Computed values

## Sr2FeAsO6 (I4/m), spins ferromagnetic
HSE06 hybrid DFT results
me*: 0.57 mₑ

## PbIn2SnO6 (R-3), at 1.5 GPa
TM results
me*: 0.29 mₑ

## Ba2CdS3 (P-3m1)
r2SCAN meta-GGA results
me*: 0.32 mₑ

## nitrogen (P-1)
DFT-LDA results
me*: 1.34 mₑ

## lithium thioantimonite (R-3), -2% biaxial strain in the (0001) plane
r2SCAN meta-GGA results
me*: 0.75 mₑ

## HIrS2 (Pmn21)
DFT-LDA results
remark: doubtful
me*: 0.24 mₑ

## Pb2Y2ZnW2O12 (R-3)
DFT (PBEsol) results
me*: 1.63 mₑ

## AuNa2AsS4 (Pmn21)
r2SCAN meta-GGA results
me*: 0.68 mₑ

## monoclinic gallium(III) sulfide, +3.38% shear strain between [001] and [010]
GLLB-SC results
me*: 0.30 mₑ

## Mg2Y2O5 (P63/mmc)
mTASK results
me*: 0.64 mₑ

## β-silver gallium oxide, +1% biaxial strain in the (100) plane
DFT (PBEsol) results
remark: doubtful: the gap is so narrow that the bands may be inverted
me*: 0.18 mₑ

## palmierite-type barium orthovanadate
TASK results
me*: 2.68 mₑ

## zinc-blende CdSe (F-43m)
HSE06 hybrid DFT results
me*: 0.11 mₑ
expt.: CdSe (F-43m): electron mass 0.119 m_e (film, doped, 10.5 nm, 4.2 K, cyclotron resonance)

## Sr4PbSe5 (I4/mmm), on the lattice of Sr4PbS5
r2SCAN meta-GGA results
me*: 0.19 mₑ

## zircon-type lutetium orthovanadate, +1% uniaxial strain along [110], other dimensions held
DFT (PBEsol) results
me*: 1.10 mₑ

## Ge4H8N2S2 (C2/c)
r2SCAN+rVV10 results
me*: 0.61 mₑ

## SrO2 (C2/c), +0.75% shear strain between [010] and [001]
GLLB-SC results
remark: doubtful: the differences between the cells may be largely numerical noise or rounding
me*: 1.33 mₑ

## B7NP6 (I-4m2)
r2SCAN meta-GGA results
me*: 0.34 mₑ

## MgZn5S3Te3 (P3m1), +1.5% uniaxial strain along [11-20], other dimensions held
DFT (PBEsol) results
me*: 0.13 mₑ

## C2H6Br5SeTa (Cmc21), -0.8% biaxial strain in the (100) plane
mBEEF results
remark: doubtful
me*: 4.11 mₑ

## B8P6SbAs (Amm2), -3.6% uniaxial strain along [001], other dimensions held
r2SCAN meta-GGA results
me*: 0.29 mₑ

## C6N6S3 (P21), at 2 GPa
rVV10 results
me*: 1.14 mₑ

## AuPF6 (F-43m)
mTASK results
me*: 0.73 mₑ

## Pb5CdSeTe5 (P3m1), -1.6% biaxial strain in the (0001) plane
r2SCAN meta-GGA results
me*: 0.21 mₑ